1. orthorhombic CdZnO2 (Pna21, #33): r2SCAN+rVV10 V/N 13.7 Å³/atom
2. GeTa10Mo6Se31 (R3m): r2SCAN+rVV10 V/N 21.7 Å³/atom
3. tetragonal trilithium vanadate (I-42m, #121): r2SCAN+rVV10 V/N 10.4 Å³/atom [experiment: Li3VO4 (Pmn21): volume 10.65 Å³/atom (diffraction)]
4. cubic MgTi3N (Pm-3m, #221): DFT-r2SCAN V/N 14.6 Å³/atom